{"formula": "Nb2Ru3Co3", "sg": "P-4m2", "xc": "DFT (LDA)", "DOS within ~0.4 eV of EF [states/eV per atom]": 1.088}
{"formula": "pyrite-type PdSe2", "case": "Cu_{Pd} center, 25% Cu-doped", "xc": "DFT-PBEsol", "DOS within ~0.4 eV of EF [states/eV per atom]": 0.567}
{"formula": "umangite (Cu3Se2)", "case": "Cl_{Se} center, 12.5% Cl-doped", "xc": "WC", "DOS within ~0.4 eV of EF [states/eV per atom]": 0.485}
{"formula": "2H-BaCoO3", "xc": "revTPSS", "DOS within ~0.4 eV of EF [states/eV per atom]": 0.412, "spin polarization ratio near the Fermi energy [%]": -82.83, "largest local magnetic moment (spin contribution) [μ_B]": 0.778, "experimental value": "ordered moment 0.53 μB (hexagonal, chains of face-sharing CoO6 octahedra, for Co, neutron powder diffraction)"}
{"formula": "YSc3B8", "sg": "P6/mmm, no. 191", "case": "neutral V_{B} center (site 2 of 2), cell size N_atoms = 24", "xc": "DFT-PBEsol", "DOS within ~0.4 eV of EF [states/eV per atom]": 0.331}
{"formula": "In4P2NSb", "sg": "Pmm2, no. 25", "xc": "DFT-PBE", "DOS within ~0.4 eV of EF [states/eV per atom]": 0.199}
{"formula": "BaPtSi3", "sg": "I4mm", "case": "neutral C interstitial, 25-atom cell", "xc": "optB88-vdW", "DOS within ~0.4 eV of EF [states/eV per atom]": 0.329}
{"formula": "InAlNSb", "sg": "R3m", "case": "neutral F interstitial, 28-atom cell", "xc": "DFT-PBEsol", "DOS within ~0.4 eV of EF [states/eV per atom]": 0.231}
{"formula": "TaW3CN3", "sg": "P4mm, no. 99", "xc": "revTPSS", "DOS within ~0.4 eV of EF [states/eV per atom]": 0.387}
{"formula": "CuCoAl2", "sg": "P4/mmm, no. 123", "xc": "DFT (LDA)", "DOS within ~0.4 eV of EF [states/eV per atom]": 0.429}
{"formula": "NbSiC2", "sg": "R3m, no. 160", "xc": "LAK", "DOS within ~0.4 eV of EF [states/eV per atom]": 0.381}
{"formula": "Ge3Sn", "sg": "P3m1", "xc": "WC", "DOS within ~0.4 eV of EF [states/eV per atom]": 0.114}
{"formula": "FeSe", "case": "freestanding sheet", "xc": "DFT-PBEsol", "DOS within ~0.4 eV of EF [states/eV per atom]": 0.724}
{"formula": "CdCuSb", "sg": "F-43m, no. 216", "case": "neutral Cu_{Cd} center, cell size N_atoms = 24", "xc": "DFT-PBE", "remark": "doubtful: the k-mesh, or the interpolation on it, may be too coarse", "DOS within ~0.4 eV of EF [states/eV per atom]": 0.314}
{"formula": "HfTaV4", "sg": "F-43m", "case": "Ti substituting for Ta, 1 in 4", "xc": "DFT-PBE", "remark": "doubtful", "DOS within ~0.4 eV of EF [states/eV per atom]": 1.610}
{"formula": "Ni3Cu3Sn2", "sg": "Pm, no. 6", "case": "Cd_{Sn} center (site 2 of 2), 12.5% Cd-doped", "xc": "DFT-r2SCAN", "DOS within ~0.4 eV of EF [states/eV per atom]": 0.503}
{"formula": "MoSiC2", "sg": "P3m1, no. 156", "xc": "DFT (LDA)", "DOS within ~0.4 eV of EF [states/eV per atom]": 0.391}
{"formula": "IrCoCu2Al4", "sg": "Cmm2, no. 35", "case": "neutral V_{Al} center (site 3 of 3), cell size N_atoms = 32", "xc": "DFT-PBE", "DOS within ~0.4 eV of EF [states/eV per atom]": 0.268}
{"formula": "TiMoCN", "sg": "P3m1, no. 156", "xc": "DFT-r2SCAN", "DOS within ~0.4 eV of EF [states/eV per atom]": 0.473}
{"formula": "CaMg4Y", "sg": "F-43m, no. 216", "case": "Mn_{Mg} center, on 1 of 16 sublattice sites", "xc": "optB86b-vdW", "DOS within ~0.4 eV of EF [states/eV per atom]": 0.855, "spin polarization ratio near the Fermi energy [%]": -9.76, "largest local magnetic moment (spin contribution) [μ_B]": 3.656}
{"formula": "Ag5CuSn2", "sg": "Pm", "case": "Au substituting for Ag (site 2 of 5), under +0.8% of biaxial strain in the (001) plane (on the ordered crystal's own axes), 5% Au", "xc": "DFT-PBEsol", "DOS within ~0.4 eV of EF [states/eV per atom]": 0.262}
{"formula": "Ru", "sg": "Fm-3m", "xc": "DFT-r2SCAN", "DOS within ~0.4 eV of EF [states/eV per atom]": 1.000}
{"formula": "OsSe2", "sg": "Pa-3, no. 205", "case": "neutral V_{Se} center, cell size N_atoms = 24", "xc": "DFT-r2SCAN", "DOS within ~0.4 eV of EF [states/eV per atom]": 0.182}
{"formula": "NbTi3Si4", "sg": "Pmmm, no. 47", "case": "Hf_{Ti} center (site 1 of 3), with 8.33% hafnium and +1% equibiaxial strain parallel to (001) in the ordered crystal's frame", "xc": "PW91", "DOS within ~0.4 eV of EF [states/eV per atom]": 0.604}